Simulation summary

- tetragonal O6Pb2TiZr in I4mm, tetragonal, -2.4% biaxial strain in the (001) plane: PET-MAD-S 1.6 (machine-learned potential) total energy per atom referenced to zero strain 8.360 meV per atom, mean in-plane stress σ_∥ (positive = tensile) -3.291 GPa
- wurtzite CdSe in P6_3mc, hexagonal, -1.5% uniaxial strain along [11-20]: MS2 calculated lowest direct bandgap 1.011 eV; vs expt.: unstrained CdSe (wurtzite, P63mc): band gap = 1.75 eV (298 K)
- Sn2GeSiO8 in C2/m: GW (G0W0 from PBE) calculated bandgap energy 3.64 eV
- MoTe2, ultrathin sheet, +1.5% biaxial strain in its plane: revPBE work function φ 4.48 eV
- GaInS2, ultrathin sheet: optB86b-vdW electron band mass 0.22 m_e
- PbCaFeBiO6 in F-43m: PBE heat of formation -1.33 eV per atom
- orthorhombic CCrTe in Cmc2_1, orthorhombic, on the lattice of MoCTe: PBE+D3(BJ) mean nearest-neighbour distance 2.133 angstrom, mean distance d_avg of the 4 nearest atoms from the Cr site 2.117 angstrom
- orthorhombic AsIn3P2 in C222, orthorhombic, +1.5% uniaxial strain along [010]: PBE first-shell In bond distance (max.) 2.661 angstrom, mean ε_trans -0.499 %
- C14 Os2Y in P6_3/mmc, hexagonal, -1.5% biaxial strain in the (0001) plane: LDA (remark: doubtful) total energy per atom referenced to zero strain 8.862 meV per atom
- orthorhombic BNbRe in Fmmm, orthorhombic, +3% uniaxial strain along [001]: r2SCAN average DOS within approximately ±0.2 eV of the Fermi level 0.647 states/eV per atom
- FeB-type HfSi, +2% uniaxial strain along [100], other dimensions held: r2SCAN average DOS within approximately ±0.2 eV of the Fermi level 0.216 states/eV per atom, uniaxial stress σ (positive in tension) 4.913 GPa
- cubic Ge6Pd7Ti4 in Im-3m, cubic: PW91 (remark: doubtful: it includes the strain energy of another functional's geometry) heat of formation -0.49 eV per atom
- monoclinic BrI3S4Sb4 in Pm, monoclinic, +1% uniaxial strain along [001]: LDA calculated lowest direct bandgap 1.379 eV
- monoclinic MnN2Sn in C2/m, monoclinic, +0.8% biaxial strain in the (010) plane: PBE first-shell N bond distance (max.) 2.335 angstrom, perpendicular strain ε_⊥ along the (010) normal -0.483 %
- orthorhombic HfLaNO2 in Pmma, orthorhombic: SevenNet-l3i5 (machine-learned potential) frequency of the lowest Γ-point optical mode (negative values denote imaginary frequencies) -207.8 cm⁻¹
- ferroelectric orthorhombic HfO2, -2% biaxial strain in the (001) plane: PET-MAD-S 1.6 (machine-learned potential) mean atomic volume 10.8 Å3/atom; vs expt.: unstrained HfO2 (P21/c): volume = 11.53 Å³/atom (diffraction)
- alpha-quartz GeO2 in P3_221, trigonal: LAK electron band mass 0.39 m_e
- BaCaF4 in P4/mmm, +3% biaxial strain in the (001) plane: LDA (remark: doubtful) m_h* (harmonic average over directions) 2.323 m_e
- ScIn7N8 in C2/m, -3% uniaxial strain along [001]: PBE mean atomic volume 12.7 Å3/atom
- Al6N5Sb in P3m1: PET-OMat-S (machine-learned potential) mean atomic volume 13.1 Å3/atom
- rhombohedral C2HfSi in R3m, rhombohedral, -3% biaxial strain in the (0001) plane: PBEsol m_h* (harmonic average over directions) 1.687 m_e, mean in-plane stress σ_∥ (positive = tensile) -11.86 GPa
- trigonal CdMgO4Zn2 in P3m1, trigonal: PBE0@PBE calculated bandgap energy 2.04 eV
- Mo2SSe3, ultrathin sheet, +0.75% biaxial strain in its plane: PBE+rVV10L calculated bandgap energy 1.54 eV
- monoclinic CoFe2Ni4Pd in C2/m, monoclinic: MACE-MPA-0 (machine-learned potential) isotropic shear modulus μ (Hill approximation) 94.92 GPa, polycrystalline Young's modulus (Hill) 245.0 GPa, Poisson's ratio ν_H in the Hill approximation 0.290, polycrystalline longitudinal sound velocity 5.995 km s⁻¹, transverse elastic wave velocity in the polycrystal 3.259 km s⁻¹, Debye temperature (elastic) 474.3 K